DFT results

When unstrained Au1 K1 S1 (Cmcm) is measured, the volume is 26.89 Å³/atom (diffraction).
Task: estimate the r²SCAN result for Au1 K1 S1 (Cmcm, #63) (-2.4% uniaxial strain along [001]).
Answer: atomic volume 27.2 Å^3/atom

Task: estimate the Stillinger-Weber (force field) result for ordered HgS0.5Se0.5 (R3m, #160).
Answer: atomic volume 26.6 Å^3/atom

Q: What does GGA-PBE give for Ge2ZrSnO6 (P4/mmm)?
A: The atomic volume is 13.7 Å^3/atom.

Q: What does GGA-PBEsol give for ordered WGe0.5Si1.5 (Amm2, #38) (+3% biaxial strain in the (100) plane)?
A: The atomic volume is 14.4 Å^3/atom.

Task: estimate the GGA-PBEsol result for As1 Br1 Fe2 (P-6m2, #187) (spins ferromagnetic).
Answer: atomic volume 16.6 Å^3/atom

Task: estimate the GGA-PBEsol result for beta-niobium subnitride (-1.2% biaxial strain in the (0001) plane).
Answer: atomic volume 13.0 Å^3/atom

Q: What does MACE-MPA-0 (machine-learned potential) give for Nb1 Si6 Ti2 (C222, #21)?
A: The atomic volume is 14.3 Å^3/atom.

Q: What does GGA-PBE give for LaBiRu2O6 (R3)?
A: The atomic volume is 12.6 Å^3/atom.